Calculated properties

[HSE06] AuCuSn3 [P-1], (110) surface, 7.6 Å film: calculated Eg = 0.00 eV
[r2SCAN] Mg2Ir3Zn6, (100) film, about 9 Å thick (on the ordered crystal's own axes), with Cd for the outermost Mg: calculated Eg = 0.00 eV
[MACE-MPA-0 (machine-learned potential)] NiAgCu2 [R3m, rhombohedral]: second-order elastic constant C44 = 33.13 GPa, Poisson's ratio (Voigt–Reuss–Hill average) = 0.347, longitudinal wave speed cL in a polycrystal = 4.468 km s⁻¹, transverse sound velocity vt of the polycrystalline aggregate = 2.161 km s⁻¹, elastic-constant Debye temperature TD = 304.5 K
[r2SCAN] Hf2Zr2TiN5 [I4mm]: ΔHf = -1.90 eV/atom
[r2SCAN] Rb2TeBr3ClI2 [Cm, monoclinic]: calculated Eg = 1.99 eV
[r2SCAN] Ni2Cu7 [P-31m, trigonal], (10-10) face, d_slab = 3.7 Å: mean nearest-neighbor separation = 2.389 angstrom, extent of the slab's atomic coordinates along the surface normal = 2.413 angstrom, minimum interatomic distance = 2.242 angstrom
[EV93] GaNbO4 [P2/c, monoclinic], (010) face, d_slab = 5.6 Å (remark: doubtful: the cells may differ in a second way, such as a distortion that only some of them made, so their differences needn't come from the stated change): electron affinity = 3.05 eV
[PET-MAD-S 1.6 (machine-learned potential)] MgC2 [P42/mnm], (110) surface, 8.3 Å film: surface energy per unit area = 0.83 J m-2
[PBEsol+DMFT] ZrTiSn [I4/mmm, tetragonal], (100) face, d_slab = 4.0 Å: highest long-lived on-site d-electron moment in the paramagnetic (PM) phase = 0.635 μ_B, maximum short-time (τ = 0) d-shell moment = 1.764 μ_B, quasiparticle mass renormalization = 1.300
[v2-sregTM] GdScGe [I4/mmm]: magnetization M = 2.63 μ_B/atom; vs measured: net moment 2.37 μB/atom (from the magnetisation at 70 kOe)
[r2SCAN] Ti2PtSi2 [P4/mbm, tetragonal]: atomic volume = 14.7 Å³ per atom
[r2SCAN+D3(BJ)] ordered InTe0.5Se0.5 [P-3m1, trigonal], 2D slab, number of layers: 2: electron affinity = 4.47 eV
[HSE06] RuCu4Al10 [I4/mmm, tetragonal], neutral carbon at an interstitial site, 30-site supercell, all Δμ = 0 relative to the elemental phases (remark: doubtful: it includes the strain energy of another functional's geometry): formation energy = 1.16 eV
[EAM (force field)] TiCu2 [P63/mmc, hexagonal]: bulk modulus K = 125 GPa
[SOGGA] SmCo2Si2 [I4/mmm, tetragonal], (101) face, d_slab = 7.2 Å: WF = 4.56 eV
[EAM (force field)] PtCuAl [F-43m] (remark: without LO-TO splitting): ω_max(Γ) = 262 1/cm
[PBE0] PNO [I212121], Si substituting for P, 1 in 12 (remark: doubtful: the cell isn't fully relaxed): calculated max. energy gap near EF = 5.519 eV, calculated HOMO-LUMO gap = 2.163 eV, net spin magnetization integrated over the cell = 1 μ_B, maximum atom-resolved spin moment = 0.360 μ_B
[AM05] LaInZnTeSe2 [Pm, monoclinic]: calculated Eg = 1.03 eV
[HSE06] MnPt5 [Cmmm, orthorhombic], (010) face, d_slab = 11.7 Å: D(E) averaged from about 0.2 eV below to about 0.2 eV above EF = 0.531 states/eV per atom, spin polarization P close to the Fermi level = 1.82 %, maximum atom-resolved spin moment = 4.287 μ_B
[r2SCAN] SrCa8Pd6 [R-3, rhombohedral], (0001) face, d_slab = 12.0 Å: D(E) averaged from about 0.2 eV below to about 0.2 eV above EF = 0.468 states/eV per atom
[r2SCAN] Zr2Ni3CuGa2 [P3m1], (11-20) surface, 6.1 Å film: mean nearest-neighbor separation = 2.473 angstrom, extent of the slab's atomic coordinates along the surface normal = 4.272 angstrom, minimum interatomic distance = 2.369 angstrom
[WC] Zr6InC [R-3]: D(E) averaged from about 0.4 eV below to about 0.4 eV above EF = 1.011 states/eV per atom
[HSE06] EuSnF7 [P21]: maximum atom-resolved spin moment = 5.918 μ_B
[HSE06] Zr2ZnSi [Amm2, orthorhombic]: D(E) averaged from about 0.4 eV below to about 0.4 eV above EF = 0.473 states/eV per atom